First-principles data

formula  space group  system  measured  theory  remark  result
TaW2N3  I4/mmm, no. 139  using the TaNb2N3 cell parameters  -  DFT (r2SCAN)  -  average distance from each atom to its closest neighbor 2.124 Å; ⟨d⟩ from the W site to its 6 NNs 2.245 Å
MgHgS2  R3m  -  -  DFT (PBE)  -  electron effective mass m* 0.09 m₀
ordered Sn0.5Ge0.5  P3m1, no. 156  biaxially strained by -1% in the (0001) plane  -  DFT (PBEsol)  -  strain energy 2.023 meV per atom; average in-plane stress (tensile positive) -1.010 GPa
TaNbRu2  P4/mmm  +0.75% biaxial strain in the (001) plane  -  PET-OMAD-S (machine-learned potential)  -  V/N 15.6 Å³ per atom
PtNiAl2  P2_1, no. 4  -  -  DFT (PBE)  doubtful  N(E) within ~0.2 eV of E_F 0.225 states/eV per atom
MnCo7  Cmm2, no. 35  -  -  MEAM (force field)  -  V/N 11.1 Å³ per atom
ordered Sn0.25Si0.75O2  Immm, no. 71  -  -  MACE-MPA-0 (machine-learned potential)  -  minimum optical phonon frequency ω_min at the Γ point (imaginary modes negative) 26.96 cm-1
ZrO2  Pbcn, no. 60  -  -  DFT (PBE)  -  minimum optical phonon frequency ω_min at the Γ point (imaginary modes negative) 123.7 cm-1
Pb3CdSeTe3  Amm2, no. 38  -  -  DFT (PBEsol)  -  formation enthalpy -0.36 eV atom⁻¹
Zn2PBr  -  two-dimensional crystal, uniaxially strained by +0.75% along a shortest lattice vector  -  revPBE+SOC  -  computed smallest valence-to-conduction band gap at the same k-point 0.361 eV
Bi2TiAlO6  P4/mmm  -  -  DFT (PBEsol)  -  V/N 11.4 Å³ per atom
ordered Sn0.3Ge0.3Si0.4  Imm2, no. 44  +0.75% uniaxial deformation along [010]  -  r2SCAN+rVV10  doubtful  N(E) within ~0.2 eV of E_F 0.071 states/eV per atom
β-SbO2  -  +1.6% strain along [001], no Poisson relaxation  -  PBEsol+D3(BJ)  -  strain energy 2.115 meV per atom; uniaxial tensile stress (negative in compression) 3.328 GPa
Ta2O5  Cmmm, no. 65  -2% uniaxial deformation along [010]  unstrained Ta2O5 (Amm2): band gap 4.0 eV (powder, diffuse reflectance)  HSE06@PBE  -  computed smallest valence-to-conduction band gap at the same k-point 4.422 eV
Ag3Cu5O4  Cm  -  -  vdW-DF-cx  doubtful: the k-points may have missed a band edge, or a crossing of bands  electron effective mass m* 1.01 m₀
ordered In0.5Ga0.5P0.5As0.5  I2_12_12_1, no. 24  -0.5% uniaxial deformation along [010]  -  DFT (PBE)  -  V/N 25.3 Å³ per atom